DFT results

Formula, Space group, Case, Functional, Remark, Total magnetic moment per atom [μB/atom], observed
TiReS2Se2, P3m1, on the lattice of SnReS2Se2, rev-vdW-DF2, -, 0.03, -
FeCoNi, I4mm, -, DFT (PBE), -, 1.60, "Fe0.333Co0.333Ni0.333 (alloy, Fm-3m): saturation moment per atom = 1.702 μB (5 K, SQUID magnetometry)"
TiWCo4, F-43m, -2% [110] uniaxial strain, DFT (PBE), -, 0.26, -
Sc2MnSe4, Fd-3m, -4.5% [001] uniaxial strain, DFT (r2SCAN), -, 0.71, "unstrained Sc2MnSe4 (Fd-3m): saturation moment per atom = 0.6786 μB (single crystal, in a saturating field, 0.5 K, pulsed-field magnetization to 23 T)"
CsFeS2, Immm, +1.5% [010] uniaxial strain, DFT (PBEsol), -, 0.00, -
Co5Pd3Pb2Ge2, Pmm2, P = 4.5 GPa, AM05, -, 0.20, -
YNi5Sn, Pnma, -, DFT (PBE), -, 0.00, -
Cr4C3N, Pm-3m, -, DFT (PBEsol), not the ground state, 0.63, -
Co2Ni2PtSi3, Pm, -, DFT (r2SCAN), -, 0.26, -
Ba2VRuO6, P4/mmm, under +1.2% shear between [100] and [001], DFT (r2SCAN), doubtful, 0.20, -
Ba2RuSnO6, P4/mmm, at the lattice parameters of Sr2RuSnO6, DFT (PBE), -, 0.16, -
CrNiTe2, P-3m1, +3% [11-20] uniaxial strain, DFT (PBEsol), -, 0.68, -
bcc iron, -, +2.4% [001] uniaxial strain, LAK, -, 2.60, "unstrained Fe (bcc, Im-3m): saturation moment per atom = 2.2 μB"
Co2GaO3F, Pnma, -, PBE+U, -, 0.86, -
NiPd, P-3m1, -, DFT (PBEsol), -, 0.49, -
ScMn6Sn6, P6/mmm, -, DFT (PBE), -, 0.98, -